Simulation summary

We ran HISS+SOC on MgCd5S6 (R3) and found that its calculated band gap is 2.99 eV. Experimentally, Fe (bcc, Im-3m) at ambient pressure has a bulk modulus of 172 GPa. When cubic Fe (elemental iron) (Fm3̄m) (at p = 2.5 GPa) is calculated with LDA (remark: doubtful), the bulk modulus is 355 GPa. We ran RPA@r²SCAN on tetragonal Li₂GaBO₄ (I4̄) and found that its formation energy is -2.42 eV per atom. When rhombohedral ordered Cd₀.₂Hg₀.₈S₀.₄Se₀.₆ (R3m) is calculated with TASK, the calculated band gap is 0.15 eV. In experiments on unstrained CdTe (F-43m), the highest zone-centre phonon is 141 cm⁻¹ (Raman scattering). When wurtzite cadmium(II) telluride (P6₃mc) (ε_[0001] = -0.5%, uniaxial) is calculated with CHGNet 0.3.0 (machine-learned potential) (remark: without LO-TO splitting), the highest zone-center phonon frequency is 106 cm⁻¹. When Ta3Nb2Au (P4/mmm) is calculated with PBEsol, the lowest optical phonon at the zone centre (negative if imaginary) is 69.37 cm⁻¹. When monoclinic CaBi₂S₃O (Cm) is calculated with SevenNet-0 (machine-learned potential), the formation energy is -1.03 eV per atom. We ran r²SCAN+D4 on Mg2ZnS2Te (Cmc21) and found that its mean electronic relative permittivity is 4.881 and its long-wavelength refractive index (mean over directions) is 2.209. We ran SevenNet-0 (machine-learned potential) on trigonal HfTi₂GeC₄ (P3m1) (remark: doubtful: it relaxed to a cell whose proportions differ from the given one's by over 8%) and found that its bulk modulus is 122 GPa. We ran HSE06+D3 on cubic CH₄ (methane) (I4̄3m) (at p = 1 GPa) (remark: doubtful: the pseudopotential, basis or grid may have caused an error) and found that its density is 0.666 g/cm³. We ran PBEsol on cubic SrLaAgSn (F4̄3m) and found that its density of states within about 0.2 eV of the Fermi level is 0.527 states/eV per atom, its mean Fermi velocity is 3.211 10⁵ m/s, its shear modulus (Hill average) is 23.12 GPa, its Young's modulus (Hill average) is 59.80 GPa, its elastic constant C11 is 72.62 GPa and its elastic constant C12 is 35.95 GPa. We ran HSE06 on orthorhombic TaPd₂ (Immm) ((001) plane strained biaxially by +1.2%) and found that its mean Fermi velocity is 5.989 10⁵ m/s, its energy relative to the unstrained cell is 5.036 meV/atom and its mean in-plane stress, positive in tension is 4.228 GPa. When tetragonal PtCo₂Al (I4̄m2) is calculated with LDA, the net magnetic moment is 0.63 μB per atom. We ran PBEsol on monoclinic CaGa₂S₂Te₂ (C2) and found that its calculated smallest direct gap is 2.212 eV. We ran r2SCAN on BeTe (F-43m) (+2.25% shear strain between [110] and [001]) and found that its energy relative to the unstrained cell is 1.865 meV/atom and its shear stress is 1.169 GPa. When rhombohedral FeAuF₆ (R3̄) ((101̄0) plane strained biaxially by +0.8%) is calculated with HSE06, the volume is 14.8 Å³ per atom. When trigonal K₃Ta₂BiO₉ (P3̄m1) ((0001) plane strained biaxially by +0.75%) is calculated with MACE-MPA-0 (machine-learned potential) (remark: without LO-TO splitting), the highest zone-center phonon frequency is 799 cm⁻¹. We ran PET-OMat-S (machine-learned potential) on triclinic ordered NaAuBaTe₁.₅Se₀.₅ (P1) and found that its bulk modulus is 23 GPa. We ran BEEF-vdW on tetragonal ordered Hf₀.₅Zr₀.₅Rh₃ (P4/mmm) and found that its volume is 15.6 Å³ per atom. When wurtzite InN (P63mc) (+1.5% shear strain between [1-100] and [0001]) is calculated with r²SCAN+D3(BJ), the energy relative to the unstrained cell is 0.551 meV/atom and the shear stress is 0.759 GPa. We ran PBEsol on monoclinic In₄SnO₈ (C2/m) (ε_[001] = -2.4%, uniaxial) (remark: doubtful) and found that its mean electronic relative permittivity is 4.594 and its long-wavelength refractive index (mean over directions) is 2.143. We ran PBEsol on orthorhombic Ni₂Al (Cmc2₁) (at p = 5 GPa) and found that its density of states within about 0.2 eV of the Fermi level is 0.730 states/eV per atom. When ZrTi2Se6 (P-3m1) is calculated with HSE06+D3(BJ), the elastic constant C33 is 63.68 GPa, the elastic constant C44 is 24.58 GPa and the Poisson's ratio (Hill average) is 0.184. We ran HSE06 on LiNbRhGa (F-43m) and found that its calculated smallest direct gap is 1.526 eV.